DFT results

r2SCAN meta-GGA gives KNaMoO4 (P1) a bulk modulus of 33 GPa.
r2SCAN meta-GGA gives MgMnZn2 (Fm-3m) a calculated bandgap energy of 0.00 eV.
DFT (PBE) gives AsF₆Li (R3̄, no. 148) a D_calc of 3.10 g/cm^3, an energy above the convex hull of competing phases of -97 meV/atom and a cohesive energy Ec of 3.81 eV atom⁻¹.
r2SCAN meta-GGA predicts that As₅Ni₃Si (Pmn2₁, no. 31) has a ΔEf of -0.25 eV atom⁻¹.
r2SCAN+rVV10 predicts that Cs₂O₃Sn (Cmcm, no. 63) has a magnetic moment per atom of 0.00 μB/atom.
r2SCAN meta-GGA predicts that Mn3Ni2Al (P4/mmm) has a ΔEf of -0.31 eV atom⁻¹.
r2SCAN meta-GGA predicts that ordered In₁.₅Al₀.₅Te₃ (Cm, no. 8) has a ΔEf of -0.46 eV atom⁻¹.
r2SCAN meta-GGA gives TiNiSi-type AlPdY an atomic volume of 19.8 Å³/atom.
r2SCAN+U+V predicts that ErFeO₃ (Pnma, no. 62) has an average U value from linear response theory with r²SCAN of 5.38 eV and a r2SCAN linear-response inter-site V averaged over the ligands of 0.81 eV.
r2SCAN meta-GGA gives cubic GaLaO₃ an atomic volume of 11.7 Å³/atom. Experimentally, GaLaO3 (Pnma) has a volume of 11.78 Å³/atom (diffraction).
r2SCANh gives rhombohedral FOY (R3̄m, no. 166) a calculated bandgap energy of 6.38 eV. When it is measured, the band gap is 7.2 eV (powder).
r2SCAN+rVV10 gives Au₃Bi₂NaRb₂ (P2₁/m, no. 11) a G-modulus of 9 GPa and a Young's modulus (Y) of 24 GPa.